At the PBE level, B1 N4 Sc3 (Pm) shows a m<sub>h</sub>* (harmonic average over directions) of 1.064 m_e.

According to PBEsol, Ni2In-type Cu<sub>2</sub>In has a volume of 14.7 A^3/atom.

At the PBEsol level, Cs4MgAs2Cl12 (R-3m) (+1% biaxial strain in the (10-10) plane) shows a volume of 29.2 A^3/atom.

According to LDA, Al1 B2 N3 (P6<sub>3</sub>mc) (+0.5% biaxial strain in the (0001) plane) has a strain energy of 0.722 meV per atom and a mean in-plane normal stress in the tension-positive convention of 3.523 GPa.

At the PBE+SOC level, zincblende SiGe shows a relative energy E<sub>rel</sub> (reference: Pmm2 structure) of 5.53 meV per atom.

At the optB88-vdW level, Al1 Ga1 Sb2 (P-4m2) shows a bulk modulus of 46 GPa.

At the PBEsol level, Nb1 O4 V1 (Cmmm) shows a unit-cell edge length a of 6.569 Å, a unit cell dimension b of 6.661 Å, a unit-cell parameter c of 2.954 Å, a density ρ of 5.341 g/cm^3 and a mean NN distance of 1.971 Å.

At the LDA level, In2 Se1 Te1 (P6<sub>3</sub>mc) shows an E<sub>form</sub> of -0.37 eV per atom.

According to PBE+U, AgMnVF6 (C2) has a volume of 14.8 A^3/atom.

At the PBE level, Ge3 Pb1 (P3m1) shows a volume of 28.7 A^3/atom.

According to MACE-MPA-0 (machine-learned potential), a sheet of Bi1 Sb1 Se1 Te2 has an in-plane ⟨Y<sub>2D</sub>⟩ of 45.69 N/m.

At the rev-vdW-DF2 level, HfIr3Rh3As4 (Amm2) (-1% biaxial strain in the (100) plane) shows a volume of 15.8 A^3/atom.

At the r²SCAN level, Hg1 Pd2 Sb1 (Fm-3m) shows a volume of 18.3 A^3/atom.

At the PBE+D3(BJ) level, Cs1 I1 (Fm-3m) (+3% biaxial strain in the (001) plane) shows a volume of 60.4 A^3/atom. As measured, unstrained Cs1 I1 (Pm-3m) has a volume of 47.62 Å³/atom (diffraction).

At the PBEsol level, Ge1 Ni4 Si3 (Pm) (-2.4% biaxial strain in the (010) plane) shows a density of states within about 0.2 eV of the Fermi energy of 0.245 states/eV per atom and a mean in-plane normal stress in the tension-positive convention of -3.843 GPa.

According to PBE, Ca1 O3 Si1 (R-3c) has a volume of 9.4 A^3/atom. Experimentally, Ca1 O3 Si1 (P-1) has a volume of 13.36 Å³/atom (diffraction).